{"formula": "zinc-blende HgSe", "case": "-1.2% biaxial strain in the (001) plane", "xc": "B3PW91", "theoretical bandgap [eV]": 0.00, "experimental value": "unstrained HgSe (F-43m): band gap 0.0 eV (zero-gap material)"}
{"formula": "Ga4Al2P3Sb3", "sg": "P-4m2, tetragonal", "case": "+2.4% uniaxial strain along [110]", "xc": "GLLB-SC", "theoretical bandgap [eV]": 0.60}
{"formula": "Ge2SbGaTe5", "sg": "P3m1, trigonal", "case": "-2% biaxial strain in the (0001) plane", "xc": "PBE+rVV10L", "theoretical bandgap [eV]": 0.00}
{"formula": "ZrHf5C6", "sg": "C2/m, monoclinic", "xc": "MACE-MPA-0 (machine-learned potential)", "minimum optical phonon frequency ω_min at the Γ point (imaginary modes negative) [cm^-1]": 138.7}
{"formula": "Fe", "sg": "Fm-3m, cubic", "xc": "MACE-MPA-0 (machine-learned potential)", "modulus of rigidity (Hill average) [GPa]": 75.63, "Young's modulus E in the Hill approximation [GPa]": 162.5, "elastic stiffness c11 [GPa]": 114.0, "elastic stiffness c12 [GPa]": 38.42, "elastic stiffness c44 [GPa]": 120.0, "ν_VRH": 0.074, "experimental value": "Fe (Im-3m): Poisson's ratio 0.29 (Armco iron); Fe (bcc, Im-3m): Young's modulus 211 GPa; Fe (α, Im-3m): shear modulus 82 GPa (293 K)"}
{"formula": "21R-SiC", "case": "-0.8% biaxial strain in the (0001) plane", "xc": "GGA-PBEsol", "average volume per atom [Å^3/atom]": 10.2, "experimental value": "unstrained SiC (P3m1): volume 10.33 Å³/atom (diffraction)"}
{"formula": "SiO2", "sg": "P6_322, hexagonal", "xc": "GGA-PBE", "lattice parameter a [Å]": 5.101, "lattice parameter c [Å]": 8.629, "ρ [g/cc]": 2.053, "average nearest-neighbour interatomic distance [Å]": 1.620, "minimum distance from Si to its nearest neighbors [Å]": 1.615, "maximum first-shell bond length around silicon [Å]": 1.624, "experimental value": "a = 5.05, c = 8.25 Å (tridymite, hexagonal P6322, high-temperature form, exists 350-465 C); SiO2 (amorphous, fused quartz fiber): density 2.2 g/cm³"}
{"formula": "Pb2NbSnO6", "sg": "Pmm2, orthorhombic", "xc": "GGA-PBEsol", "E_form [eV atom⁻¹]": -1.78}
{"formula": "RuRh", "sg": "P3m1", "xc": "GGA-PBEsol", "average volume per atom [Å^3/atom]": 13.4}
{"formula": "GeBiSbSe4", "case": "free-standing 2D crystal", "xc": "GGA-PBE", "remark": "doubtful", "work function Φ [eV]": 5.69}
{"formula": "TiSi2O6", "sg": "C222, orthorhombic", "case": "+0.75% biaxial strain in the (001) plane", "xc": "r²SCAN", "remark": "doubtful", "electron effective mass [m_e]": 3.65}
{"formula": "HfSnO4", "sg": "Cmmm, orthorhombic", "case": "-0.5% uniaxial strain along [010]", "xc": "PET-MAD-S 1.6 (machine-learned potential)", "minimum optical phonon frequency ω_min at the Γ point (imaginary modes negative) [cm^-1]": 118.7}
{"formula": "trigonal Se", "case": "-0.8% uniaxial strain along [11-20]", "xc": "PBE+D3(BJ)", "energy difference ΔE with respect to the unstrained lattice [meV/atom]": 0.131, "tension-positive uniaxial stress [GPa]": -0.186}
{"formula": "HfTiW2Si4", "sg": "Pmm2, orthorhombic", "xc": "PW91", "electronic DOS in a window of about ±0.2 eV centered on the Fermi energy [states/eV per atom]": 0.464}
{"formula": "MgEu2CdP3", "sg": "C2/m, monoclinic", "xc": "PBE+U", "theoretical E_CBM − E_VBM over the mesh k-points only (may exceed the true E_g, taken as 0 if below 0.1 eV) [eV]": 0.00}
{"formula": "Sr2SnTiO6", "sg": "P4/mmm", "xc": "GGA-PBEsol", "E_form [eV atom⁻¹]": -2.79}